Ta5NbC6 (C2/m)
functional: PET-OMAD-S (machine-learned potential)
cell volume per atom: 11 Å³ per atom

Si4Ge3Sn (P3m1)
functional: DFT-r2SCAN
cell volume per atom: 23 Å³ per atom

Al2InGaO6 (P-3m1)
functional: PET-OMAD-S (machine-learned potential)
cell volume per atom: 10 Å³ per atom

LuNi2B2C (I4/mmm)
functional: DFT-r2SCAN
cell volume per atom: 10 Å³ per atom

yttrium monochloride (YCl) (R-3m)
functional: rev-vdW-DF2
cell volume per atom: 28 Å³ per atom

rock-salt lead telluride (Fm-3m)
functional: PET-MAD-S 1.6 (machine-learned potential)
cell volume per atom: 35 Å³ per atom
experiment: volume 33.61 Å³/atom (298 K, diffraction)

Al3BAs4 (P-43m)
functional: DFT-PBE
cell volume per atom: 21 Å³ per atom

CdAlGaSe4 (C2)
functional: PET-OMat-S+D3(BJ) (machine-learned potential)
cell volume per atom: 25 Å³ per atom

rock-salt calcium oxide
functional: rigid-ion Morse (force field)
cell volume per atom: 14 Å³ per atom
experiment: volume 13.91 Å³/atom (diffraction)

BaSrTi2O6 (R3m)
functional: PBEsol+U
remark: doubtful: this method may have relaxed the cell to another structure than the given one
cell volume per atom: 12 Å³ per atom

Tl2In2IClBr2 (P4mm)
functional: MACE-MPA-0 (machine-learned potential)
cell volume per atom: 36 Å³ per atom

MoW2O9 (P-3m1)
functional: DFT-PBEsol
cell volume per atom: 14 Å³ per atom

SnBi2SeS2 (Immm)
functional: DFT-PBE
cell volume per atom: 26 Å³ per atom

CsPbI2Br perovskite (P4/mmm)
functional: PET-OMAD-S+D3(BJ) (machine-learned potential)
cell volume per atom: 44 Å³ per atom
experiment: CsPbI2Br (P21/m): volume 48.16 Å³/atom (295 K, diffraction)

LiSc2NbO6 (Pm)
functional: SevenNet-0 (machine-learned potential)
cell volume per atom: 14 Å³ per atom

Ba2SrCaSn4O12 (I4/mmm)
functional: MACE-MPA-0+D3(BJ) (machine-learned potential)
cell volume per atom: 14 Å³ per atom

Zn2GeSiN4 (Pc)
functional: MACE-MPA-0 (machine-learned potential)
cell volume per atom: 11 Å³ per atom

NaLiS (F-43m)
functional: PBE+D3(BJ)
cell volume per atom: 19 Å³ per atom

C49 zirconium disilicide
functional: DFT-PBE
cell volume per atom: 17 Å³ per atom
experiment: volume 16.79 Å³/atom (diffraction)

YHg (Pm-3m)
functional: DFT-r2SCAN
cell volume per atom: 25 Å³ per atom
experiment: volume 24.92 Å³/atom (diffraction)

hexagonal zinc telluride (P6_3mc)
functional: PET-OMat-S (machine-learned potential)
cell volume per atom: 30 Å³ per atom
experiment: volume 27.59 Å³/atom (diffraction)

D019 Mg3Al
functional: DFT-r2SCAN
cell volume per atom: 20 Å³ per atom

Hf2TiVO8 (P-1)
functional: DFT-PBEsol
cell volume per atom: 11 Å³ per atom

WMoGe2Si2 (P4mm)
functional: PET-OMAD-S (machine-learned potential)
cell volume per atom: 14 Å³ per atom